First-principles data

Crystal & Space group & Case & experiment & Functional & Result \\
\hline
Pd$_{3}$PbBiS$_{2}$ & R$\bar{3}$m, No. 166 & compare: mixture & - & DFT-LDA & V$_{0}$ (LDA) 19.73 Å³ per atom; E$_{f}$ (LDA) -0.418 eV/atom \\
double perovskite LiBa$_{2}$OsO$_{6}$ & - & compare: elements & volume = 13.31 Å³/atom (diffraction) & DFT-LDA & V$_{0}$ (LDA) 12.44 Å³ per atom; E$_{f}$ (LDA) -2.416 eV/atom; LDA max. site moment 0.00 Bohr magnetons \\